Computed values

formula & symmetry & experimental value & method & incompressibility [GPa] \\
\hline
TaW$_{8}$ & I4/mmm & - & r2SCAN meta-GGA & 306 \\
Zn$_{3}$ScN$_{3}$ & P6$_{3}$/mmc & - & r2SCAN meta-GGA & 170 \\
BaPtSn$_{2}$ & Cmcm & - & r2SCAN meta-GGA & 59 \\
Lu$_{3}$Au$_{3}$Sb$_{4}$ & I$\bar{4}$3d & - & r2SCAN meta-GGA & 90 \\
orthorhombic OsB2 & Pmmn & bulk modulus = 365 GPa (X-ray diffraction under pressure) & r²SCAN+rVV10 & 329 \\
CuGeTeO$_{6}$ & C2 & - & r2SCAN meta-GGA & 140 \\
SnGe$_{6}$Si & I$\bar{4}$2m & - & r²SCAN+rVV10 & 72 \\
Li$_{4}$MgPd$_{4}$Ga & Cmmm & - & r2SCAN meta-GGA & 45 \\
Hf$_{2}$Ga$_{4}$Sc$_{3}$NaN$_{10}$ & No. 160 & - & r2SCAN meta-GGA & 172 \\
CoSe & R3m & - & GGA-PBEsol & 134 \\
Ni$_{3}$ZnGa$_{3}$Sn & R$\bar{3}$m & - & r2SCAN meta-GGA & 124 \\
NaBiMo2O8 & I-4 & - & r²SCAN+rVV10 & 83 \\
Gd7Rh17 & P-43m & - & r2SCAN meta-GGA & 157 \\
MgZrN$_{2}$ & R$\bar{3}$m & - & r2SCAN meta-GGA & 190 \\
GaRhTeO$_{6}$ & P4$_{2}$nm & - & r2SCAN meta-GGA & 224 \\
Sm2IrAg & P21/m & - & GGA-PBEsol & 75 \\
KSn$_{30}$MoSe$_{32}$ & P1 & - & r²SCAN+rVV10 & 29 \\
Nb$_{3}$Rh$_{4}$Sb$_{4}$ & P$\bar{4}$3m & - & r2SCAN meta-GGA & 142 \\
Ta8W6Mo2PtC8N7 & P-6m2 & - & GGA-PBEsol & 366 \\
HfTiN & Pmn2$_{1}$ & - & r2SCAN meta-GGA & 202 \\
SrAlTaO$_{5}$ & C2/c & - & r2SCAN meta-GGA & 129 \\
Na2LuBiTe4 & P2/c & - & r²SCAN+rVV10 & 34 \\
Ni6B5 & Cmcm & - & r2SCAN meta-GGA & 267 \\
V7SiO20 & P-1 & - & r²SCAN+U & 20 \\
MnTe$_{2}$O$_{5}$ & Pbcn & - & r²SCAN+U & 59 \\
TiWC & P4/nmm & - & r2SCAN meta-GGA & 255 \\
Hf9Re4B & P63/mmc & - & r2SCAN meta-GGA & 175 \\
FeAsO$_{4}$ & Cmcm & - & r²SCAN+U & 97 \\
Dy14In2O23(O2) & P1 & - & r2SCAN meta-GGA & 152 \\
SrZnO$_{2}$ & Pnma & - & r2SCAN meta-GGA & 104 \\
In2Si2O7 & C2/m & - & r²SCAN+rVV10 & 173 \\
Ca$_{2}$C$_{3}$ & Pa$\bar{3}$ & Ca2C3 (monoclinic C2/m): bulk modulus = 84 GPa (synchrotron powder XRD on decompression) & r2SCAN meta-GGA & 66 \\